DFT results

| formula | symmetry | case | observed | functional | volume [Å3/atom] |
|---|---|---|---|---|---|
| PtPdNi2Ge4 | Pm | - | - | PET-OMat-S (machine-learned potential) | 15.3 |
| magnesium tin oxide MgSnO₂ | P4/nmm, #129 | - | - | vdW-DF-cx | 17.4 |
| MoSeTe | P-3m1, #164 | -3.6% biaxial strain in the (0001) plane | - | DFT-LDA | 20.3 |
| lanthanum iridium silicide LaIrSi₃ | I4mm, #107 | - | volume = 18.04 Å³/atom (diffraction) | PET-MAD-S 1.6 (machine-learned potential) | 18.1 |
| nickel gallium telluride NiGa₂Te₄ | P-42m, #111 | - | - | DFT (PBE) | 29.6 |
| SnGeSi2O8 | Imm2 | -1% biaxial strain in the (001) plane | - | DFT (PBEsol) | 9.2 |
| 2H-copper gallium oxide | P6₃/mmc, #194 | - | CuGaO2 (R-3m): volume = 11.32 Å³/atom (diffraction) | AM05 | 11.0 |
| BaCo₂As₂O₈ | R-3, #148 | - | volume = 13.08 Å³/atom (293 K, diffraction) | PBE+U | 13.7 |
| orthorhombic SRO | - | -2.4% biaxial strain in the (100) plane | unstrained SrRuO3 (Pnma): volume = 12.08 Å³/atom (diffraction) | DFT (PBEsol) | 11.7 |
| Bi₂Sr₂CaCu₂O₈ | I4/mmm, #139 | - | - | PBE+D3(BJ) | 14.3 |
| ordered Sn₀.₂₅Ge₀.₇₅ | R3m, #160 | +1% uniaxial strain along [0001] | - | GFN1-xTB (tight binding) | 26.3 |
| Ga₅AlAsSb₅ | Cm, #8 | - | - | RPBE | 30.4 |